Simulation summary

Fe-Co compound Fe5Co [No. 123] by WC => average DOS within approximately ±0.4 eV of the Fermi level 0.865 states/eV per atom, DOS spin polarization near EF 14.86 %, largest local spin magnetic moment μ_spin 2.537 μB
BC4CuN4 [No. 215] by HSE06 => calculated largest energy gap near the Fermi level 4.815 eV, calculated HOMO-LUMO gap 4.815 eV
ScTe [P63/mmc], Mn substituting for Sc, 1 in 16 by AM05 => average DOS within approximately ±0.4 eV of the Fermi level 0.691 states/eV per atom, DOS spin polarization near EF -4.91 %, total magnetic moment per cell 4.333 μB, largest local spin magnetic moment μ_spin 3.897 μB
Ga2Se2S3 [Cm] by HLE17 (remark: doubtful) => conduction-band effective mass 0.52 m_0
barium vanadium sulfide BaVS3 [No. 36], (110) surface, 23.0 Å film by AM05 => WF 3.14 eV
copper zinc iodide Cu2ZnI4 [No. 121], neutral interstitial Cu (Cu_i), 35-atom cell by HSE06 => calculated largest energy gap near the Fermi level 1.893 eV, calculated HOMO-LUMO gap 0.000 eV; vs measured: Cu2ZnI4 (I-42m): band gap 3.1 eV (film, optical absorption)
ordered AuInTe1.75Se0.25 [No. 8] by LDA => conduction-band effective mass 0.24 m_0
sodium lead iridium hydride NaPbIrH6 [No. 216], (110) surface, 7.8 Å film by optB88-vdW => E_vac − E_CBM 3.00 eV